Simulation summary

| Compound | Space group | System | Functional | Remark | Result | measured |
|---|---|---|---|---|---|---|
| yttrium niobate | P2/c | - | HSE06@PBE | - | calculated band gap 5.42 eV | YNbO4 (C2/c): band gap 4.1 eV |
| ordered In0.4Ga0.4Al0.2Sb | R3m | (11-20) slab, 9.0 Å slab | GGA-PBEsol | - | electron affinity 3.96 eV | - |
| zincblende indium phosphide | F-43m | (110) slab, 6.2 Å slab | revPBE | doubtful: it includes the strain energy of another functional's geometry | surface energy 0.53 J/m2 | surface energy 0.86 J/m² (single crystal, (110) face, indentation bend fracture) |
| FeCoO2 | P4/mmm | - | MACE-MPA-0 (machine-learned potential) | not the ground state | bulk modulus 178 GPa | - |
| B1 hafnium nitride | - | (001) slab, 9.1 Å slab | GGA-PBEsol | - | work function 2.26 eV | HfN (Fm-3m): work function 3.7 eV |
| In2Ga4P3Sb3 | Pmm2 | Mg replacing Ga (next to 4 Sb), 1/8 substitution | WC | doubtful: it includes the strain energy of another functional's geometry | substitution energy 0.15 eV | - |
| LaYGeO5 | Pc | F substituting for O (site 4 of 10), 1 in 20 | SevenNet-0 (machine-learned potential) | - | substitution energy 0.17 eV | - |
| WPtTe4 | P21/m | - | PBE+D3(BJ) | - | volume 25.0 Å³/atom | - |
| W2MoS3Se3 | Cm | two-dimensional structure, 2-layer stack | HSE06@PBE | - | calculated smallest direct gap 1.952 eV | - |
| FeCoB2 | Pmn21 | (100) surface, 6.0 Å film | GGA-PBEsol | - | work function 5.16 eV | - |
| Pb2HfSnO6 | Pmm2 | - | GGA-PBE | - | calculated band gap 2.23 eV | - |
| L21 LaCu2In | - | - | GGA-PBEsol | - | volume 19.4 Å³/atom | volume 20.14 Å³/atom (diffraction) |